zincblende AlAs (F4̄3m), (110) surface plane, 12.2 Å film
functional: BLYP
theoretical lowest direct bandgap: 1.778 eV
experiment: bulk AlAs (F-43m): smallest direct gap 3.02 eV (298 K, at zone centre)

trigonal AlIn₃P₄ (P3m1), (112̄0) surface plane, 8.1 Å film
functional: PBEsol
theoretical lowest direct bandgap: 1.738 eV
experiment: AlIn3P4 (alloy, P63mc): band gap 2.05 eV (nanostructure, 300 K, cathodoluminescence)

trigonal GaInSe₂ (P3m1), freestanding sheet, 2 layers
functional: r2SCAN+D3(BJ)
theoretical lowest direct bandgap: 1.500 eV

wurtzite SiGe, (112̄0) surface plane, 5.9 Å film, hydrogen-capped
functional: PBE
theoretical lowest direct bandgap: 2.539 eV

B2PSb (P3m1)
functional: HSE03
theoretical lowest direct bandgap: 1.666 eV

alpha-cristobalite-like CO₂, (100) surface plane, 8.2 Å film
functional: HSE06@PBE
theoretical lowest direct bandgap: 7.385 eV

α-quartz SiO2 (P3221), (0001) surface, 9.1 Å film
functional: PBE
theoretical lowest direct bandgap: 3.839 eV
experiment: bulk SiO2 (P42/mnm): optical gap 8.75 eV (single crystal, 290 K, optical absorption threshold)

K4ZnP2 (R-3m)
functional: PBE
theoretical lowest direct bandgap: 1.036 eV

cubic SnSe₂ (Fd3̄m), (001) surface plane, 11.1 Å film
functional: revPBE
theoretical lowest direct bandgap: 0.315 eV
experiment: bulk SnSe2 (P-3m1): smallest direct gap 1.62 eV (optical measurement)

rhombohedral CaBaF₄ (R3̄m), (112̄0) surface plane, 6.3 Å film
functional: HSE06@PBE
theoretical lowest direct bandgap: 7.228 eV

β-Si3N4 (P63/m), (0001) surface, 7.3 Å film
functional: PBEsol+D3(BJ)
theoretical lowest direct bandgap: 1.940 eV
experiment: bulk Si3N4 (γ, spinel, Fd-3m): band gap 5.05 eV (direct)

hexagonal CdS (P6₃mc), (101̄0) surface plane, 10.9 Å film
functional: HSE06
theoretical lowest direct bandgap: 2.099 eV
experiment: bulk CdS (sphalerite, F-43m): band gap 2.4 eV

tetragonal HfSi₄C₅ (I4̄), (100) surface plane, 10.6 Å film
functional: PBEsol
remark: doubtful: the gap is so narrow that the bands may be crossed or inverted
theoretical lowest direct bandgap: 0.285 eV

rhombohedral Mg₄TeSe₃ (R3m), (112̄0) surface plane, 4.3 Å film
functional: HSE06
theoretical lowest direct bandgap: 3.865 eV

3R-WS₂ (R3m)
functional: vdW-DF
theoretical lowest direct bandgap: 1.704 eV
experiment: smallest direct gap 2.06 eV (3R, 77 K, A exciton transition energy, exciton binding not added)

trigonal HgCdSeTe (P3m1), (112̄0) surface plane, 11.4 Å film
functional: HSEsol
theoretical lowest direct bandgap: 1.451 eV

zincblende GaP (F4̄3m), (110) surface plane, 3.8 Å film
functional: MS2
theoretical lowest direct bandgap: 2.427 eV
experiment: bulk GaP (F-43m): smallest direct gap 2.74 eV (gap at the Γ point)

GeTe, thin film exposing the (112̄0) face, about 10 Å thick
functional: PBEsol
theoretical lowest direct bandgap: 0.576 eV

wurtzite LiCl, (112̄0) surface plane, 11.8 Å film
functional: WC
theoretical lowest direct bandgap: 5.816 eV
experiment: bulk LiCl (Fm-3m): band gap 9.4 eV

monoclinic ZrO₂
functional: LDA
theoretical lowest direct bandgap: 3.617 eV
experiment: smallest direct gap 5.3 eV (monoclinic, electron energy loss spectroscopy)

GaAlNP (R3m), (11-20) surface, 10.3 Å film
functional: LDA
remark: doubtful: the gap is so narrow that the bands may be crossed or inverted
theoretical lowest direct bandgap: 0.221 eV

Mg2CdO3 (I4/mmm), (110) surface, 6.7 Å film
functional: PBE
theoretical lowest direct bandgap: 2.239 eV

orthorhombic InSe (Pnnm), (001) surface plane, 12.4 Å film
functional: HSE06@PBE
theoretical lowest direct bandgap: 1.821 eV
experiment: bulk InSe (hexagonal layered): smallest direct gap 1.4 eV

monoclinic GaIn₃Se₄ (Cm)
functional: HSE06@PBE
theoretical lowest direct bandgap: 0.900 eV

orthorhombic W₂Se₃Te (Pmc2₁)
functional: r2SCAN
theoretical lowest direct bandgap: 1.123 eV

MgScAlO4 (R3m), (11-20) surface, 4.9 Å film
functional: HSE06
theoretical lowest direct bandgap: 4.721 eV

rhombohedral AlYO₃ (R3̄c), (112̄0) surface plane, 8.0 Å film
functional: HSE06@PBE
theoretical lowest direct bandgap: 5.505 eV

Ge2SSe (P21/m), sheet, 4 layers
functional: HSE06@PBE
theoretical lowest direct bandgap: 1.762 eV
experiment: bulk Ge2SSe (alloy, Pnma): smallest direct gap 1.38 eV (polarised absorption and photoreflectance)

monoclinic As₂Te₃ (C2/m)
functional: PBE0@PBE
theoretical lowest direct bandgap: 1.304 eV
experiment: band gap 1.0 eV (monoclinic, 0 K)

rhombohedral BaCaS₂ (R3̄m), (112̄0) surface plane, 8.5 Å film
functional: HSE06@PBE
theoretical lowest direct bandgap: 3.324 eV

CuPt-ordered AlGaAs₂, (112̄0) surface plane, 16.0 Å film
functional: HSE06@PBE
theoretical lowest direct bandgap: 1.832 eV

monoclinic W₂S₃Se (P2/m), freestanding sheet, 1 layer
functional: GLLB-SC
theoretical lowest direct bandgap: 2.483 eV